Calculated properties

Calculations on Ga₄Se₃STe₂ (Cm, monoclinic) with HSE06 yield a theoretical band gap of 2.58 eV.
Calculations on Nb₃Pd₂ (I4/mmm, tetragonal) (under biaxial strain of -1.5% in the (001) plane) with PBEsol yield a density of states within about 0.2 eV of the Fermi level of 0.709 states/eV per atom, an energy relative to the unstrained cell of 8.937 meV/atom and a mean in-plane stress, positive in tension of -6.097 GPa.
With rVV10, we obtain for CoRh₃Se₈ (R3̄m, rhombohedral) a density of 6.539 g/cm³, a mean distance to the nearest neighbour of 2.458 Å, a lattice constant a of 7.217 Å, a lattice constant c of 16.88 Å and a mean distance from the Se site to its 3 nearest neighbours of 2.495 Å.
With LDA, we obtain for orthorhombic silicon disulfide (-3% strain applied along the [100] axis) (remark: doubtful: it relaxed to a cell whose proportions differ from the given one's by over 8%) a volume of 22.4 Å³/atom. As measured, unstrained SiS2 (Ibam) has a volume of 24.65 Å³/atom (diffraction).
Calculations on Al2TaNbS8 (Immm) with PBEsol yield a volume of 19.3 Å³/atom.
With PET-OMat-S (machine-learned potential), we obtain for Mg3Ti3In2 (Amm2) a lowest optical phonon at the zone centre (negative if imaginary) of 88.85 cm⁻¹.
With SevenNet-0 (machine-learned potential), we obtain for TiZr₅C₃ (R3, rhombohedral) a formation energy of -0.64 eV/atom.
With PBEsol, we obtain for ordered Cd₀.₆Hg₀.₄Se (I4̄m2, tetragonal) (-1% strain applied along the [100] axis) (remark: without LO-TO splitting) a highest zone-center phonon of 189 cm-1.
With WC, we obtain for Sc₂AlN₃ (P3̄m1, trigonal) ((0001)-plane biaxial strain: +2.4%, cell clamped out of plane) a theoretical band gap of 0.34 eV.
With HISS, we obtain for CsRbH2S2 (Pm) (+1.5% biaxial strain in the (100) plane) a theoretical band gap of 4.66 eV.
Calculations on Zr₂S (P6₃/mmc, hexagonal) (+1.5% strain applied along the [0001] axis) with PBEsol (remark: without LO-TO splitting) yield a highest zone-center phonon of 322 cm-1.
Calculations on MnRe₃Ga₄Si₄ (I4mm, tetragonal) (+3% strain along the [110] axis, no transverse cell relaxation) with PBEsol yield a lowest optical phonon at the zone centre (negative if imaginary) of 97.92 cm⁻¹.
With TASK, we obtain for KBaP (F4̄3m, cubic) an electron effective mass of 1.40 m_e.
Calculations on GeHf₂SiSb₂ (P4̄m2, tetragonal) with PET-OMat-S (machine-learned potential) yield a lowest optical phonon at the zone centre (negative if imaginary) of 75.35 cm⁻¹.
With HSE12s, we obtain for niobium monoxide (Pm3̄m, cubic) (-0.5% strain applied along the [111] axis) a density of states within about 0.2 eV of the Fermi level of 0.216 states/eV per atom, an energy relative to the unstrained cell of 0.364 meV/atom and a uniaxial stress, positive in tension of -1.865 GPa.
With WC, we obtain for SrPbSe₂ (P4/mmm, tetragonal) a hole mass (harmonic mean over directions) of 0.140 m_e, a shear modulus (Hill average) of 27.14 GPa, a Young's modulus (Hill average) of 68.93 GPa, an elastic constant C11 of 86.62 GPa and an elastic constant C12 of 48.11 GPa.
With r2SCAN+D3(BJ)-ATM, we obtain for Na3AgCl3Br (Pm-3m) (remark: doubtful) a hole mass (harmonic mean over directions) of 0.802 m_e.
With PBEsol, we obtain for BaCaIr2Ge6 (Amm2) an elastic Debye temperature of 282.8 K.
Calculations on Sc2PAs (R-3m) with LDA yield a volume of 18.4 Å³/atom.
With HSE06, we obtain for WSnO₄ (Cmmm, orthorhombic) a formation energy of -1.56 eV/atom. When WSnO4 (phase not stated) is measured, the formation enthalpy is -1163 kJ/mol (298 K).
Calculations on Pd₃Cd (Pmm2, orthorhombic) with PBEsol yield a density of 11.58 g/cm³, a mean distance to the nearest neighbour of 2.740 Å, a lattice constant a of 2.852 Å, a lattice constant b of 4.583 Å, a lattice constant c of 4.738 Å and a mean distance from the Cd site to its 12 nearest neighbours of 2.803 Å.
Calculations on V₃Ru (Immm, orthorhombic) with LDA yield a density of states within about 0.2 eV of the Fermi level of 0.670 states/eV per atom and a mean Fermi velocity of 4.404 10⁵ m/s.
With r2SCAN, we obtain for TiAgZnAl (Pmmm, orthorhombic) (remark: without LO-TO splitting) a highest zone-center phonon of 337 cm-1.
With PBEsol, we obtain for HfC₂ (P6/mmm, hexagonal) a theoretical band gap of 0.00 eV.